Calculated properties

Calculations on La11Hg3N5 (space group Amm2, No. 38) with r²SCAN yield a calculated band gap of 0.00 eV. Calculations on hexagonal lithium peroxide with GW (G0W0 from HSE06) yield a calculated band gap of 6.77 eV. Experiment gives it an optical gap of 3.0 eV (powder, 295 K, UV/Vis diffuse reflectance). With HSE06, we obtain for IrTeBr (space group P-3m1, No. 164) a calculated band gap of 1.56 eV. With TASK, we obtain for Heusler Ru2TiSn a calculated band gap of 0.08 eV. With r2SCAN+rVV10, we obtain for Na3AuS2 (space group R-3c) a calculated band gap of 2.85 eV. With HSE06, we obtain for LiMgAlAs2 (space group P-4m2) a calculated band gap of 1.51 eV. Calculations on perovskite NaCoF3 with PBE yield a calculated band gap of 0.66 eV. Calculations on Rb2LiScF6 (space group Fm-3m, No. 225) with HSE06 yield a calculated band gap of 9.39 eV. With HSE06, we obtain for ThNI (thorium nitride iodide) (space group P4/nmm, No. 129) a calculated band gap of 3.76 eV. Calculations on GaTe (space group R3m) with HSE06 yield a calculated band gap of 1.00 eV. In the lab, GaTe (C2/m) shows a band gap of 1.66 eV (298 K). Calculations on Ca5ZnPb3 (space group P63/mcm, No. 193) with r²SCAN yield a calculated band gap of 0.00 eV. Calculations on TlCuCdS2 (space group I-4m2, No. 119) with r²SCAN yield a calculated band gap of 1.02 eV. With an optimally tuned hybrid with spin-orbit coupling, we obtain for Zn3VSiN5 (space group P1, No. 1) a calculated band gap of 2.96 eV. With G0W0 with spin-orbit coupling, we obtain for RbScO2 (space group P63/mmc, No. 194) a calculated band gap of 5.89 eV. Calculations on RhF6 (rhodium hexafluoride) (space group R-3, No. 148) with HSE06 yield a calculated band gap of 2.78 eV. Calculations on CsLi2Au2 (space group I4/mmm, No. 139) with PBE yield a calculated band gap of 0.00 eV.